Computed values

compound; space group; system; experiment; functional; remark; result
I2Sr2Te; R-3m, #166; -; -; DFT (LDA); -; formation energy per atom -1.96 eV atom⁻¹
B6ScV2; P6/mmm, #191; ordered P6/mmm structure with 42% unlike-atom pairs; -; optB88-vdW; -; mean density of states in a window of roughly ±0.4 eV centred on E_F 0.318 states/eV per atom
cubic lanthanum ferrite; Pm-3m, #221; -; LaFeO3 (Pnma): ordered moment = 3.77 μB (powder, for Fe, time-of-flight neutron diffraction); optB88-vdW+U+SOC; -; "largest atomic spin magnetic moment 4.450 μ_B; maximum absolute local orbital moment 0.014 μ_B"
AgInSe2; R-3m; -1% uniaxial strain along [11-20]; unstrained AgInSe2 (I-42d): volume = 27.27 Å³/atom (diffraction); DFT (PBEsol); -; atomic volume 21.6 Å³ per atom
C6H16CoN10O8; P-1, #2; under biaxial strain of +3.6% in the (001) plane, other dimensions fixed; -; rVV10; -; "largest atomic spin magnetic moment 2.609 μ_B; E_strained − E_unstrained 3.869 meV atom⁻¹; mean in-plane normal stress in the tension-positive convention 1.751 GPa"
CrTi2SiC4; P3m1; -; -; DFT (r2SCAN); -; largest atomic spin magnetic moment 2.149 μ_B
Ca3Po4Sr; Pm-3m, #221; (110) plane strained biaxially by +1.5%; -; DFT (PBEsol); -; m_e* 0.34 mₑ
AsTeY; Pnma, #62; shear strain of +1.5% between the [001] and [100] directions; -; PET-OMAD-S (machine-learned potential); doubtful: the cells may differ in a second way, such as a distortion that only some of them made, so their differences needn't come from the stated change; "E_strained − E_unstrained -0.275 meV atom⁻¹; τ_shear 0.068 GPa"
In3GaN3Sb; P3m1; +1.5% uniaxial strain along [0001]; -; hybrid DFT (HSE06); -; calculated band-gap energy 0.00 eV
K2Te5; C2/m, #12; -; -; DFT (LDA); -; "shear modulus (VRH average) 8.91 GPa; aggregate Young's modulus Y (VRH) 23.97 GPa; polycrystalline Poisson's ratio ν (Hill average) 0.346; aggregate compressional wave velocity V_P 2.772 km s⁻¹; S-wave velocity of the polycrystalline material 1.345 km s⁻¹; Debye temperature from elastic constants 138.2 K"
CdPbSSe; R3m, #160; -; -; LDA (VWN); -; m_e* 0.20 mₑ
InGa6N7; R3m; -1% uniaxial strain along [1-100]; -; PET-OMAD-S+D3(BJ) (machine-learned potential); -; atomic volume 11.7 Å³ per atom
cristobalite-type germanium dioxide; P41212, #92; -2% [100] uniaxial strain; unstrained GeO2 (rutile, P42/mnm): band gap = 4.6 eV; DD-RSH-CAM; -; calculated band-gap energy 8.25 eV
C12H8O2S; C2/c, #15; under 1.5 GPa pressure; -; SCC-DFTB+LJ (tight binding); doubtful; harmonic average of the effective mass of holes over crystal directions 7.840 mₑ
C14H12F12I2N2; P-1; at 4 GPa; -; rVV10; doubtful; harmonic average of the effective mass of holes over crystal directions 3.140 mₑ
Ag4Ba2PSn3; P-4m2, #115; -; -; DFT (r2SCAN); -; calculated band-gap energy 0.00 eV
Ca5Se4Te; I4/m, #87; -; -; AM05; doubtful: it includes the strain energy of another functional's geometry; formation energy per atom -1.91 eV atom⁻¹
Ba2UNiO6; Fm-3m; -; -; PBEsol+SOC; -; total magnetic moment per atom 0.20 Bohr magnetons per atom
CGe5Sn6; P3m1, #156; -; -; PET-MAD-S 1.6 (machine-learned potential); -; "shear modulus (VRH average) 24.28 GPa; aggregate Young's modulus Y (VRH) 62.89 GPa; elastic stiffness constant C11 77.70 GPa; elastic stiffness constant C12 34.46 GPa; elastic stiffness constant C13 31.72 GPa; elastic stiffness constant C33 115.3 GPa"
ClCsO6Pd; P312, #149; -; -; DFT (PBEsol); -; static k value 9.4
Co5Ni3; Cmmm, #65; +1.5% [100] uniaxial strain; -; PBEsol+DMFT; -; "largest long-lived d-shell local moment in the paramagnetic state 1.027 μ_B; largest unscreened (instantaneous) d-shell local moment 1.681 μ_B; quasiparticle mass enhancement 2.598"
Cd5P4Sr; P-3m1, #164; -; -; MACE-MPA-0 (machine-learned potential); -; formation energy per atom -0.29 eV atom⁻¹
Ga5N2P2As; Imm2; -2% uniaxial strain along [010]; -; DFT (r2SCAN); doubtful; harmonic average of the effective mass of holes over crystal directions 0.218 mₑ
AlAs3BGa; Cm, #8; -; -; DFT (r2SCAN); doubtful; m_e* 0.27 mₑ